DFT results

crystal	symmetry	case	functional	remark	result	experiment
Hg2AsI	P3m1	-	SevenNet-0 (machine-learned potential)	-	formation energy per atom 0.0 eV atom⁻¹	-
ZrNbHf2Si4	Pmmm	-	PET-OMat-S (machine-learned potential)	without LO-TO splitting	highest phonon wavenumber at q = 0 (without LO–TO splitting) 359 1/cm	-
CoTi	Pm-3m	constrained to the CoFe lattice	PBE	-	mean Fermi velocity ⟨v_F⟩ 3.527 10⁵ m/s	-
rock-salt lead selenide	-	-	PBE	-	cell volume per atom 30 Å3/atom	volume = 28.45 Å³/atom (120 K, diffraction)
hexagonal diamond silicon	P6_3/mmc	-	LDA	-	lowest optical phonon frequency at Γ (imaginary shown as negative) 95.20 1/cm	-
Ta5V2C6Si	R3m	biaxially strained by +3% in the (0001) plane	r2SCAN	-	electronic density of states near the Fermi level (within about 0.4 eV) 0.469 states/eV per atom; mean biaxial stress (tension positive) 14.24 GPa	-
CuCd2ZnO4	Pm	-	SevenNet-0 (machine-learned potential)	-	isotropic shear modulus μ (Hill approximation) 19.32 GPa; E_VRH 54.44 GPa	-
WReO6	-	2D slab	PBE	doubtful	electronic density of states near the Fermi level (within about 0.2 eV) 0.251 states/eV per atom	-